Simulation summary

Task: estimate the HSE06@PBE result for GeSiO2S2 (C2) (+2.25% shear strain between [010] and [100]).
Answer: computed energy band gap 3.57 eV

Task: estimate the optB88-vdW result for FeAs (F-43m).
Answer: computed energy band gap 0.00 eV
Measurements on FeAs (Pnma) find a band gap of 0 eV (metallic, no gap).

Q: What does HSE06 hybrid DFT give for pyrite-type NiAs2 (Pa-3)?
A: The computed energy band gap is 0.00 eV.
In experiments on NiAs2 (β, rammelsbergite, marcasite type, Pnnm), the band gap is 0.05 eV (ceramic, approximate thermal gap from 400-500 K data, sintered sample, resistivity versus temperature).

Q: What does DFT-LDA give for SnPtS$_{4}$ (P2/m) (under an applied pressure of 4 GPa) (remark: doubtful: the gap is so narrow that the bands may be crossed or inverted)?
A: The computed energy band gap is 0.11 eV.

Q: What does r2SCAN meta-GGA give for CdHgZn2S4 (P3m1) (-1.2% biaxial strain in the (0001) plane)?
A: The computed energy band gap is 1.18 eV.

Task: estimate the DFT-LDA result for Fe$_{5}$Co$_{3}$Pt$_{2}$ (P4/mmm) (under biaxial strain of -3% in the (001) plane).
Answer: computed energy band gap 0.00 eV

Q: What does WC give for HfNb$_{2}$N$_{3}$ (P-3m1)?
A: The computed energy band gap is 0.00 eV.

Q: What does HSE06@PBE give for α-MgCl2 (R-3m)?
A: The computed energy band gap is 6.96 eV.
Measurements on it find a band gap of 9.2 eV.

Task: estimate the HSE06@PBE result for Si2GeSn (P-4m2).
Answer: computed energy band gap 0.70 eV

Task: estimate the HSE06@PBE result for BaPbHf$_{2}$O$_{6}$ (P4/mmm).
Answer: computed energy band gap 4.68 eV

Q: What does r2SCAN meta-GGA give for ZrPtSi$_{4}$ (Amm2)?
A: The computed energy band gap is 0.00 eV.

Task: estimate the DFT (PBE) result for Rb$_{4}$HCl$_{3}$ (Imma).
Answer: computed energy band gap 3.49 eV